First-principles data

[MACE-MPA-0 (machine-learned potential)] Cs₃K₃P₂ (No. 166): bulk modulus = 8 GPa
[GGA-PBEsol] AlCdPt₆ (No. 123), on the lattice of Pt6InAl: bulk modulus = 231 GPa
[PET-OMAD-S (machine-learned potential)] SSbY (No. 59), on the lattice of YAsS: bulk modulus = 136 GPa
[r²SCAN] La6Co2Pt (P-31m): bulk modulus = 23 GPa
[GGA-PBEsol] La₄SbSnTe₂ (No. 10): bulk modulus = 56 GPa
[r²SCAN] Pt₅Sn₂ (No. 123): bulk modulus = 193 GPa
[SevenNet-0 (machine-learned potential)] Cu2InBTe4 (I-4): bulk modulus = 52 GPa
[r²SCAN+rVV10] MoSeTe (No. 12): bulk modulus = 39 GPa
[GGA-PBEsol] Cd6Cu (R-3), on the lattice of Ag6Cu: bulk modulus = 173 GPa
[EAM (force field)] Pt2Cu7 (P-31m): bulk modulus = 143 GPa
[PET-OMat-S (machine-learned potential)] NaRuFeP2 (F222), F222 order: bulk modulus = 88 GPa
[GGA-PBEsol] BaCl₄Sn (No. 123): bulk modulus = 39 GPa
[PET-MAD-S 1.6+D3(BJ) (machine-learned potential)] AuC₄CuRb₂ (No. 123): bulk modulus = 36 GPa
[SevenNet-l3i5 (machine-learned potential)] Se₄SnTi (No. 112): bulk modulus = 14 GPa
[r²SCAN+rVV10] Hf₄NbS₈Te₂ (No. 156): bulk modulus = 37 GPa
[optPBE-vdW] Li₃NbO₄ (No. 12): bulk modulus = 95 GPa
[HSE] CSc₆ (No. 162): bulk modulus = 60 GPa
[MACE-MPA-0 (machine-learned potential)] GaBiSe2 (R-3m): bulk modulus = 35 GPa
[MACE-MPA-0 (machine-learned potential)] CoPt₅ (No. 123): bulk modulus = 256 GPa
[SOGGA] AlCu₄Mg₃ (No. 139): bulk modulus = 89 GPa
[PET-OMat-S (machine-learned potential)] Al₂As₅B₂Ga (No. 160): bulk modulus = 79 GPa
[PET-OMat-S+D3(BJ) (machine-learned potential)] Ga₅InSe₃Te₃ (No. 8): bulk modulus = 25 GPa
[MACE-MPA-0 (machine-learned potential)] LaMg₂O₆Ta (No. 12): bulk modulus = 126 GPa
[r²SCAN] YCoAl2 (Cmcm): bulk modulus = 95 GPa
[r²SCAN] CrNiSb₂ (No. 194) (remark: not the ground state): bulk modulus = 70 GPa
[HSE] AlInPt₂Ta₂ (No. 115): bulk modulus = 186 GPa
[r²SCAN] CrIr (P4/mmm) (remark: doubtful: a missing or small moment may come from starting with too little spin, or none): bulk modulus = 336 GPa
[GGA-PBEsol] MgFe2O4 (Imma): bulk modulus = 164 GPa [experiment: MgFe2O4 (spinel, Fd-3m): bulk modulus = 170.5 GPa (300 K, powder XRD equation of state)]
[GGA-PBEsol] InOTe₂Y (No. 129): bulk modulus = 45 GPa
[PET-OMat-S (machine-learned potential)] CoPdSn₂ (No. 164): bulk modulus = 109 GPa
[PET-MAD-S 1.6 (machine-learned potential)] kesterite Cu₂S₄SiZn: bulk modulus = 80 GPa
[GGA-PBEsol] BaP₆Pt (No. 12): bulk modulus = 51 GPa